Computed values

Formula, Space group, Theory, Result, measured
Co₂O₆RbTe, "C2, #5", r²SCAN+rVV10, net moment 0.00 μB per atom, -
cubic AlCs₂F₆Na, "Fm3̄m, #225", PBE, volume 16.8 Å³ per atom, AlCs2F6Na (R-3m): volume = 16.42 Å³/atom (diffraction)